First-principles data

1. Li2FeO4 (space group Cmcm): PBEsol (remark: not the ground state) maximum site-projected spin moment 1.254 Bohr magnetons
2. Mo$_2$Zr$_2$S$_5$Te$_3$ (space group P3m1, trigonal): rVV10 formation energy from the elements -0.88 eV/atom
3. magnesium antimonate (space group P-31m, trigonal): rSCAN formation energy from the elements -1.98 eV/atom; vs experiment: MgSb2O6 (bystromite (tetragonal), P42/mnm): formation enthalpy -1743 kJ/mol, or -2.007 eV/atom (powder, 298.15 K, high-temperature oxide melt solution calorimetry)
4. SrZrBiSbO$_8$ (space group Cm, monoclinic): WC (remark: doubtful: it includes the strain energy of another functional's geometry) formation energy from the elements -1.92 eV/atom